tetragonal NpNi$_2$Ge$_2$ (#123)
functional: HSE06
remark: doubtful: the result may owe much to the strain of another method's geometry
density of states within about 0.4 eV of the Fermi level: 0.600 states/eV per atom

rhombohedral Cd$_2$AlIn$_3$Se$_8$ (#166)
functional: LDA
remark: doubtful: it includes the strain energy of another functional's geometry
energy of formation: -0.6 eV per atom

monoclinic SbBN$_2$ (#11)
functional: rev-vdW-DF2
volume: 18 Å³ per atom

triclinic C$_8$H$_{10}$N$_2$O$_6$ (#1)
functional: r²SCAN+D3(BJ)
volume: 9 Å³ per atom
experiment: volume 9.63 Å³/atom (293 K, diffraction)

orthorhombic Ta$_3$W$_{13}$ (#38), at 5 gigapascals
functional: EAM (force field)
volume: 16 Å³ per atom

chalcopyrite AgGaS$_2$
functional: HSE06@PBE
computed band gap: 2.2 eV
experiment: band gap 2.7 eV (77 K, photoluminescence excitation)

tetragonal IrPtAg$_2$Al$_4$ (#99), -1.5% strain applied along the [100] axis
functional: MS-PBEl
volume: 15 Å³ per atom

cubic Nb$_3$S (#223)
functional: PET-OMAD-S (machine-learned potential)
energy of formation: -0.2 eV per atom

triclinic C$_{18}$H$_4$Cl$_4$As$_4$S$_4$ (#2)
functional: r²SCAN+D3(BJ)
remark: doubtful: the cells may differ in a second way, such as a distortion that only some of them made, so their differences needn't come from the stated change
hole mass (harmonic mean over directions): 2.415 m_e

tetragonal ordered AlAs$_{0.8}$Sb$_{0.2}$ (#82), +0.75% strain applied along the [001] axis
functional: HSE06
volume: 24 Å³ per atom

hexagonal Ba$_3$Sb$_2$P (#189)
functional: MACE-MPA-0 (machine-learned potential)
bulk modulus: 31 GPa

cubic CsHgBr$_3$ (#221)
functional: PET-OMAD-S (machine-learned potential)
volume: 34 Å³ per atom
experiment: volume 38.42 Å³/atom (diffraction)

hexagonal CuFeO$_2$ (#194), ↑↓↑↓ spin order
functional: WC
computed band gap: 0.0 eV
experiment: CuFeO2 (R-3m): band gap 1.5 eV (p-type)

rhombohedral In$_5$AgSeS$_7$ (#160)
functional: PBEsol
volume: 23 Å³ per atom

NaTiS2 (P-3m1), at 15 GPa
functional: SCAN+rVV10
density of states within about 0.2 eV of the Fermi level: 0.448 states/eV per atom
mean Fermi velocity: 4.111 10⁵ m/s

BaLa2Fe (R-3m)
functional: PBEsol
elastic Debye temperature: 122.3 K

orthorhombic Fe$_2$AsO (#74)
functional: PBEsol
energy of formation: -0.1 eV per atom

triclinic Li$_4$Bi$_2$Al$_2$Se$_3$S$_5$ (#1)
functional: PBEsol
density: 4.001 g/cm³
mean distance to the nearest neighbour: 2.373 Å
lattice constant a: 6.553 Å
lattice constant b: 7.402 Å
lattice constant c: 8.317 Å
mean distance from the Bi site to its 4 nearest neighbours: 2.737 Å

Co5Pd4 (I4/mmm)
functional: PBEsol
density of states within about 0.2 eV of the Fermi level: 0.937 states/eV per atom
spin polarisation near the Fermi level: -70.54 %
largest spin moment on one atom: 1.845 μB

1T-NiTe$_2$ (#164)
functional: HSE12s
density of states within about 0.2 eV of the Fermi level: 0.443 states/eV per atom
mean Fermi velocity: 6.047 10⁵ m/s

Mo2TaV3C4 (P-3m1)
functional: PBEsol
volume: 11 Å³ per atom

CsIBr6 (C2/m)
functional: LDA
remark: doubtful
mean electron mass: 0.39 electron masses

tetragonal SrCaMgAl$_7$ (#115), at 4 gigapascals
functional: PBEsol
density of states within about 0.4 eV of the Fermi level: 0.270 states/eV per atom

orthorhombic SrScAgSSe$_2$ (#63)
functional: PBEsol
computed band gap: 0.9 eV

orthorhombic NaB$_6$C (#38), +1% biaxial strain parallel to (001)
functional: MACE-MPA-0 (machine-learned potential)
volume: 8 Å³ per atom

BaCaSn2O6 (P4/mmm)
functional: LDA
mean electron mass: 0.17 electron masses

hexagonal Y$_3$Pd$_2$In$_3$ (#189), -2.4% biaxial strain parallel to (0001)
functional: HSEsol
volume: 22 Å³ per atom

orthorhombic Cu$_3$Pt$_9$Al$_4$ (#38)
functional: PBEsol
volume: 14 Å³ per atom

monoclinic Ge$_2$Bi$_2$Te$_5$ (#8), +0.8% biaxial strain parallel to (100)
functional: HSE06
longest distance from Bi to its first shell of neighbours: 3.420 Å
strain normal to the (100) plane: -0.327 %

orthorhombic Cu$_2$ZnSnSeTe$_3$ (#40)
functional: PBEsol
density of states within about 0.4 eV of the Fermi level: 0.167 states/eV per atom

tetragonal TiRu$_5$CoAl$_5$ (#119)
functional: PET-OMat-S (machine-learned potential)
shear modulus (Hill average): 98.03 GPa
Young's modulus (Hill average): 251.5 GPa
elastic constant C11: 324.3 GPa
elastic constant C12: 112.4 GPa
elastic constant C13: 136.9 GPa
elastic constant C33: 316.4 GPa

tetragonal Zn$_7$CuO$_8$ (#123), -1% biaxial strain parallel to (110)
functional: SevenNet-l3i5 (machine-learned potential)
energy relative to the unstrained cell: 1.617 meV/atom
mean in-plane stress, positive in tension: -2.559 GPa